- C15 NbCr2 [Fd-3m]: PBE lattice constant a 6.949 Å; vs experiment: a = 6.99 Å (MgCu2 type)
- RbSb [P212121, orthorhombic]: optB88-vdW lattice constant a 7.242 Å, lattice constant b 7.292 Å, lattice constant c 12.811 Å; vs experiment: a = 7.197, b = 7.315, c = 12.815 Å (diffraction, on the paper's own axes)
- Bi2Hg3S2Cl8 [C2/m]: optB88-vdW lattice constant a 13.132 Å, lattice constant b 7.468 Å, lattice constant c 9.363 Å, cell angle β 117.27 degrees; vs experiment: a = 12.938, b = 7.383, c = 9.261 Å (on the paper's own axes)
- B1 NaI: r2SCAN lattice constant a 6.461 Å; vs experiment: a = 6.475 Å (rock salt)
- CdSiO3 [P21/c, monoclinic]: r2SCAN+D4 lattice constant a 6.953 Å, lattice constant b 7.265 Å, lattice constant c 15.028 Å, cell angle β 94.71 degrees; vs experiment: a = 6.946, b = 7.256, c = 15.07 Å (on the paper's own axes)
- magnesiochromite (MgCr2O4): BLYP lattice constant a 8.460 Å; vs experiment: a = 8.334 Å (spinel)
- CsLaP4O12 [P21, monoclinic]: SCAN lattice constant a 7.239 Å, lattice constant b 9.321 Å, lattice constant c 8.840 Å, cell angle β 99.61 degrees
- skutterudite CeRu4Sb12: HSE06 lattice constant a 9.268 Å; vs experiment: a = 9.272 Å